First-principles data

compound  symmetry  method  energy of formation [eV per atom]  experimental value
schafarzikite (FeSb2O4)  -  r²SCAN, corrected for spin-orbit coupling  -1.37  -
C15 LaRh2  Fd-3m  PET-OMATPES (a learned potential that was trained on r²SCAN), at its own relaxed structure and not DFT's  -0.73  -
defect chalcopyrite HgGa2S4  I-4  HSE06+D3  -0.69  -
Cu3Au-type PtCu3  -  PET-MAD (a learned potential that was trained on r²SCAN), at its own relaxed structure and not DFT's  -0.16  formation enthalpy = -43.19 kJ/mol (powder, direct synthesis calorimetry)
C15 GdFe2  -  PET-OMATPES (a learned potential that was trained on r²SCAN), at its own relaxed structure and not DFT's  0.12  formation enthalpy = -35 kJ/mol (at 298 K, by solution calorimetry)
wurtzite cadmium monosulfide  No. 186  revPBE+D3  -0.62  formation enthalpy = -161.9 kJ/mol (single crystal, 298 K)
B2 YAu  Pm-3m  r²SCAN+D3  -0.92  -
O11 Pb2 Se2 V2  No. 2  r²SCAN+D4  -1.74  -
sodium octaborate (Na2B8O13)  No. 14  rVV10  -2.50  formation enthalpy = -5902.8 kJ/mol (298 K)
matlockite-type lead bromide fluoride  -  HSE06+D3  -1.74  -
Gd1 Ni1  No. 63  PET-OMat (a learned potential that was trained on PBE), at its own relaxed structure and not DFT's  -0.42  formation enthalpy = -60 kJ/mol (by direct synthesis calorimetry)
Cu2 O5 S2 Sc2 Sr3  No. 139  SCAN  -2.66  -
BiCuOSe  P4/nmm  DFT-PBE  -0.64  -
B2 HoRh  -  DFT-PBE  -0.88  formation enthalpy = -174 kJ/mol (298 K, high temperature calorimetry)
La3 Si2  No. 127  vdW-DF2  -0.53  -
1:2 ordered perovskite barium magnesium niobium oxide  -  r²SCANh  -3.23  -